DFT results

1. α-Ta2C (P-3m1): PBE0 volume 13.7 Å³ per atom [measured: volume = 13.77 Å³/atom (293 K, diffraction)]
2. columbite NiNb2O6: PBE0 volume 11.1 Å³ per atom [measured: volume = 11.09 Å³/atom (diffraction)]
3. Y3Al5O12 garnet: BLYP electronic permittivity 3.54 [measured: electronic permittivity = 3.5 (garnet)]
4. BeTe (F-43m), on the r2SCAN structure: DD-RSH-CAM with spin-orbit coupling theoretical least direct gap 4.40 eV [measured: smallest direct gap = 4.2 eV]
5. Re4Si7 (No. 8): revPBE+D3 formation energy -0.60 eV per atom
6. rock-salt NaF: r2SCAN+D3 lattice constant a 4.562 Å [measured: a = 4.62 Å (cubic)]
7. olivine LiMnPO4, crystal structure from r2SCAN with D4 dispersion: HSE06 (remark: on the structure from r²SCAN+D4) electronic permittivity 2.82
8. L10 FePt (P4/mmm): PBE lattice constant c 3.765 Å [measured: a = 2.724, c = 3.72 Å (X-ray diffraction)]
9. Td-WTe2: AM05 (remark: it relaxed far from the starting structure; without LO-TO splitting) highest zone-center phonon frequency 245 cm⁻¹
10. tetragonal zircon BiVO4 (I41/amd): PBE+U bulk modulus 108 GPa [measured: BiVO4 (C2/c): bulk modulus = 150 GPa]
11. Mg3Al2Si3O12 (Ia-3d): HSE06 lattice constant a 11.444 Å [measured: a = 11.459 Å (pyrope, synthetic end member)]
12. Bi2O2Se (I4/mmm): MS2 lattice constant a 3.879 Å, lattice constant c 12.153 Å [measured: a = 3.88, c = 12.16 Å (tetragonal layered)]
13. Laves phase CsBi2 (Fd-3m): r2SCAN longitudinal speed of sound 2.42 km/s, transverse speed of sound 1.20 km/s, Debye temperature 118 K [measured: Debye temperature = 123 K (single crystal, calorimetric, low-temperature specific heat)]
14. alpha-BeCl2: PET-OMATPES (a learned potential that was trained on r2SCAN), at its own relaxed structure and not DFT's formation energy -1.65 eV per atom [measured: formation enthalpy = -490.8 kJ/mol (orthorhombic, 298 K)]
15. Ce15B8N25 (R-3c): LDA volume 11.8 Å³ per atom [measured: volume = 13.38 Å³/atom (diffraction)]
16. Na2CdSnS4 (No. 5): vdW-DF2 formation energy -0.91 eV per atom